Calculated properties

phonons alone in PBEsol, at 300 K run on CrB-type ScSi (space group Cmcm) finished: electron mean free path at room temperature = 9.2 nm
r2SCAN meta-GGA run on triclinic Ni3CuP8 (space group P-1) finished: ΔE_f = -0.31 eV atom⁻¹
DFT (PBEsol) run on tetragonal Mg2Ga2Al (space group P4/mbm) finished: calculated density = 3.78 g/cm³, DOS at E_F = 0.37 per eV per atom
r2SCAN meta-GGA run on triclinic Cs12Zr6AsF33 (space group P1) finished: calculated density = 4.34 g/cm³, energy of cohesion = 4.97 eV atom⁻¹
DFT (PBEsol) run on LiLu2Pd3 (space group P4/mmm), wavelength: 633, thickness: 10 finished: chroma in the L*a*b* color space = 9, solar absorptivity of a planar surface = 38 %, luminous transmittance in daylight (10 nm film) = 41 %, hyperbolic window width ΔE = 0.00 eV, reflectivity difference ΔR between polarisations at λ = 633 nm = 11 points, mean absorption cross section per unit volume of a small sphere in water at wavelengths from 400 to 700 nm = 27.9 μm² per μm³
r2SCAN, of the electrons alone, at long wavelengths run on monoclinic Lu3GaZr2F20 (space group C2) finished: refractive index (RI) = 1.487, refractive index anisotropy (Δn) = 0.008
linear response in PBEsol run on trigonal LaCuGeH (space group P-3m1) finished: electron-phonon coupling strength = 0.40
r2SCAN meta-GGA run on Na2H2SeS (space group Pmc21) finished: net spin moment = 0.00 μB per atom
r2SCAN, of the electrons alone, at long wavelengths run on orthorhombic Na2SnF6 (space group Fddd) finished: refractive index anisotropy (Δn) = 0.006, refractive index (RI) = 1.351
r2SCAN meta-GGA run on monoclinic CsAgP2O6 (space group C2) finished: net spin moment = 0.00 μB per atom
scattering in proportion to the density of states in r2SCAN with spin-orbit coupling run on orthorhombic AuSe2Cl (space group Cmcm), temperature: 300 finished: Seebeck coefficient α (no doping, 300 K, 1/τ ∝ DOS) = 27 μV/K
r2SCAN with spin-orbit coupling run on hexagonal Pt2HgPb3 (space group P-6m2) finished: Fermi-surface-averaged spin splitting in r²SCAN = 83 meV
r2SCAN+rVV10, averaged at 300 K run on CdIn2Te3Se (space group P1) finished: average effective mass of holes = 0.59 m0
HSE06 hybrid DFT run on LuAgZnS3 (space group R3m) finished: calculated E_g (direct) = 2.72 eV
a constant relaxation time in PBEsol with spin-orbit coupling run on tetragonal ThOTe (space group P4/nmm), temperature: 600 finished: intrinsic (undoped) thermoelectric power at 600 K = -15 μV/K
r2SCAN+rVV10 run on monoclinic InGa3AsP3 (space group Cm) finished: electron effective mass = 0.14 m0
r2SCAN meta-GGA run on alpha-KNO3 finished: calculated density = 2.16 g/cm³, E_hull (compound itself excluded from the hull) = -144 meV/atom, energy of cohesion = 3.89 eV atom⁻¹; vs expt.: density = 2.1 g/cm³ (specific gravity), cohesive energy = 1804.1 kJ/mol (298 K)
r2SCAN meta-GGA run on orthorhombic LaPt (space group Pnma) finished: atomic volume = 25.2 Å³ per atom
r2SCAN+rVV10 run on CrSBr (space group I41md) finished: electron effective mass = 0.88 m0
derived from perturbation theory for the dielectric response (r2SCAN) run on tetragonal K2TlInTe4 (space group I-42m) finished: highest principal index of refraction = 3.25, ⟨Z*⟩(Tl) = 3.16 e
r2SCAN meta-GGA run on monoclinic BaTi(PO4)2 (space group C2/m) finished: calculated density = 3.74 g/cm³, E_hull (compound itself excluded from the hull) = -33 meV/atom, energy of cohesion = 5.99 eV atom⁻¹
phonons alone in PBEsol, at 300 K run on tetragonal CsRuHgAs (space group P4/nmm) finished: electron mean free path at room temperature = 6.0 nm
HSE06 hybrid DFT run on perovskite BiInO3 (space group Pna21) finished: atomic volume = 14.2 Å³ per atom; vs expt.: volume = 13.99 Å³/atom (diffraction)
r2SCAN+rVV10 run on orthorhombic NdPtAsO (space group Pmmn) finished: atomic volume = 17.8 Å³ per atom